tetragonal Br1 Cl2 Cs1 Pb1 (space group P4/mmm), [001] axis strained uniaxially by +2.25% by PBEsol → average volume per atom 38 Å^3/atom
cubic C1 N3 Zr4 (space group Pm$\bar{3}$m), ε$_{biax}$ = +1.2% in the (001) plane by PBEsol → average volume per atom 12 Å^3/atom
orthorhombic Co2 Fe1 Pt3 (space group Pmmm) by PBE → average volume per atom 14 Å^3/atom
tetragonal Co3 Mg2 O5 (space group I$\bar{4}$m2) by PBEsol → average volume per atom 11 Å^3/atom
trigonal Mo1 S3 Ta1 Te1 (space group P3m1) by PBE+D3(BJ) → average volume per atom 20 Å^3/atom
monoclinic Ge1 Pd1 Pt1 Si1 (space group P2$_1$/m), ε$_{biax}$ = +1% in the (001) plane by PBE → average volume per atom 16 Å^3/atom
rhombohedral Ga1 O3 Sc1 (space group R32) by PBEsol → average volume per atom 11 Å^3/atom
CuPt-ordered InGaSb$_2$ (space group R3m), ε$_{biax}$ = -0.75% in the (0001) plane by PET-OMat-S (machine-learned potential) → average volume per atom 33 Å^3/atom
trigonal Hf1 S1 Se3 Zr1 (space group P3m1), ε$_{biax}$ = +1.5% in the (0001) plane by optB88-vdW → average volume per atom 25 Å^3/atom
AlN (aluminium nitride), ε$_{biax}$ = -1.5% in the (0001) plane by LDA → average volume per atom 10 Å^3/atom; vs experiment: unstrained AlN (P63mc): volume 10.43 Å³/atom (diffraction)
monoclinic ZnTiO$_3$ (zinc metatitanate) (space group C2/m) by PBE+D3(BJ) → average volume per atom 11 Å^3/atom
monoclinic As2 Ga1 In1 (space group Cm), ε$_{biax}$ = -3% in the (001) plane by PET-MAD-S 1.6 (machine-learned potential) → average volume per atom 24 Å^3/atom
trigonal C3 Hf1 Si2 (space group P3m1) by SevenNet-0 (machine-learned potential) → average volume per atom 12 Å^3/atom
monoclinic S1 Se1 Ti1 (space group P2/m) by optB88-vdW → average volume per atom 21 Å^3/atom
MnAu (space group Pm-3m) by r2SCAN (remark: not the ground state) → average volume per atom 17 Å^3/atom
hexagonal Mo1 S4 Ta1 (space group P$\bar{6}$m2), ε$_{biax}$ = +2.4% in the (0001) plane by PBE+D3(BJ) → average volume per atom 19 Å^3/atom